First-principles data

| Formula | Space group | Theory | Remark | Computed band gap [eV] | observed |
|---|---|---|---|---|---|
| Ba3SiO | Pnma, No. 62 | HSE | - | 0.7 | band gap = 0.62 eV (orthorhombic inverse perovskite, ceramic, 300 K, diffuse reflectance) |
| Cs2HgBr4 | P21/c | HSE | - | 3.7 | - |
| Nb9O21(AsO4) | C2, No. 5 | DD-r²SCANH with spin-orbit coupling | - | 4.4 | - |
| Ho3ScO6 | Ia-3 | HSE | 4f levels left out | 5.4 | - |
| KLaSe2 | R-3m, No. 166 | HSE | - | 3.0 | - |
| Ag2CuPO4 | P1 | HSE | - | 1.7 | - |
| Ba3Cr2Se6 | R-3c, No. 167 | HSE | - | 1.7 | - |
| Rb2Sn2S3 | P21/c, No. 14 | HSE | - | 2.5 | - |
| Ca3BN3 | P4/mmm | HSE | - | 1.3 | - |
| Zn2GeTe4 | I-4, No. 82 | DD-r²SCANH with spin-orbit coupling | - | 0.7 | - |
| PbSi3Te4 | R3m | HSE | without spin-orbit coupling | 0.5 | - |
| Sr3Si2As4 | C2/c, No. 15 | DD-r²SCANH with spin-orbit coupling | - | 1.7 | - |